At the DFT-r2SCAN level, BaAlSi in P-6m2 shows an elastic Debye temperature of 351.9 K.
At the DFT-r2SCAN level, Al2CuNi in P4/mmm shows an elastic Debye temperature of 515.5 K.
According to DFT-PBEsol, Cu2IrTa in P4/mmm has an elastic Debye temperature of 274.4 K.
According to DFT-PBEsol, Ga2PN in P3m1 has an elastic Debye temperature of 451.5 K.
At the DFT (LDA) level, InBN2 in P-4m2 shows an elastic Debye temperature of 666.3 K.
At the DFT-r2SCAN level, Zr3HfN4 in Cmmm shows an elastic Debye temperature of 612.8 K.
According to DFT-PBEsol, TaRuCN in P3m1 has an elastic Debye temperature of 464.7 K.
At the DFT-PBEsol level, YLiS2 in R-3m shows an elastic Debye temperature of 380.6 K.
At the DFT-PBEsol level, Al2RhRu in P4/mmm shows an elastic Debye temperature of 543.9 K.
According to DFT-r2SCAN, double hexagonal close-packed lanthanum metal has an elastic Debye temperature of 147.8 K. Experiment gives La (P63/mmc) a Debye temperature of 150 K (compiled low-temperature limit).
According to DFT-PBEsol, TaVC2 in R3m has an elastic Debye temperature of 418.9 K.
According to DFT-PBEsol, rutile-type silicon dioxide (at 16 GPa) has an elastic Debye temperature of 1206 K. When SiO2 (P42/mnm) at ambient pressure is measured, the Debye temperature is 1183 K (single crystal, from elastic constants, mean sound speed from measured single-crystal elastic constants).
At the DFT-r2SCAN level, AlRuTi2 in P4/mmm shows an elastic Debye temperature of 424.6 K.
According to DFT-PBE, Zn3STe2 in I-4m2 has an elastic Debye temperature of 243.1 K.
At the DFT-PBEsol level, wurtzite beryllium sulphide shows an elastic Debye temperature of 708.5 K.
At the DFT-r2SCAN level, TaTiSi2 in R-3m shows an elastic Debye temperature of 358.4 K.
According to DFT-PBEsol, NiAl in R-3m has an elastic Debye temperature of 488.9 K.
According to DFT-r2SCAN, B2 AuLu in Pm-3m has an elastic Debye temperature of 207.3 K.
According to DFT-r2SCAN, Mo2Ta in P-3m1 has an elastic Debye temperature of 370.5 K.
According to DFT-PBEsol, Al3Cu in I4/mmm has an elastic Debye temperature of 406.1 K.
According to DFT-PBEsol, WC-type molybdenum monophosphide (at 6 GPa) has an elastic Debye temperature of 621.8 K. Measurements on MoP (hexagonal WC-type, P-6m2) at ambient pressure find a Debye temperature of 573 K (single crystal, calorimetric, specific heat).
At the DFT-r2SCAN level, hcp magnesium metal in P6_3/mmc shows an elastic Debye temperature of 415.6 K. When Mg (P63/mmc) is measured, the Debye temperature is 320 K (calorimetric, from Cv measurements).
According to DFT-PBEsol, AlGa3Sb4 in R3m has an elastic Debye temperature of 261.6 K.
At the DFT-PBEsol level, Sn2NiAg in P-3m1 shows an elastic Debye temperature of 259.3 K.